In experiments on unstrained Mg3N2 (Ia-3), the band gap is 2.8 eV.
Q: What does DD-PBE0 give for Mg3N2 (space group R-3c) (+1% uniaxial strain along [0001])?
A: The computed band gap is 2.36 eV.

Task: estimate the PBEsol result for Cs<sub>4</sub>AuIBrCl (space group P2/m, monoclinic).
Answer: atomic volume 46.9 Å3/atom

Task: estimate the PET-OMAD-S (machine-learned potential) result for ZrAuAg2 (space group I-4m2).
Answer: G<sub>H</sub> 31.64 GPa, Young's modulus (Voigt–Reuss–Hill average) 87.74 GPa, c<sub>11</sub> 165.4 GPa, c<sub>12</sub> 90.93 GPa, c<sub>13</sub> 126.1 GPa and c<sub>33</sub> 147.1 GPa

Task: estimate the LDA result for AgPt (space group P4/nmm).
Answer: atomic volume 15.3 Å3/atom

Task: estimate the PBEsol result for CaAu<sub>2</sub>GaGe (space group I4mm, tetragonal) (on the lattice of CaRh2GaGe).
Answer: electrical resistivity at 300 K 19.9 μΩ·cm

Task: estimate the r2SCAN result for Ag<sub>5</sub>Pd (space group R32, rhombohedral).
Answer: a 4.976 Å, lattice parameter c 14.14 Å, mass per unit volume 10.61 g/cm3 and mean distance to the closest neighbouring atom 2.867 Å

Task: estimate the rev-vdW-DF2 result for Ti<sub>4</sub>Pt<sub>4</sub>Ge<sub>3</sub>Si (space group Amm2, orthorhombic).
Answer: hole conductivity effective mass (directional harmonic mean) 0.682 mₑ

Q: What does r²SCAN+D4 give for Na<sub>2</sub>HOCl (space group P2<sub>1</sub>/m, monoclinic)?
A: The low-frequency dielectric constant is 6.0.